| crystal | symmetry | case | theory | remark | ionization energy [eV] | measured |
|---|---|---|---|---|---|---|
| CoSbO$_{4}$(110) surface | Imma, no. 74 | 4.2 Å thick film | PBE+rVV10L | - | 5.73 | - |
| alpha-GeSe | Pnma | sheet, 3 layers | PW91 | - | 4.58 | GeSe (orthorhombic (GeS-type, Pnma)): ionisation energy 5.47 eV (photoemission) |
| InGaAs2 | P3m1 | (11-20) surface, 6.3 Å film | r2SCAN | - | 5.47 | - |
| SnSSe | Cm, no. 8 | 2D sheet, 1 layer thick | r²SCAN+D3(BJ) | doubtful | 6.36 | - |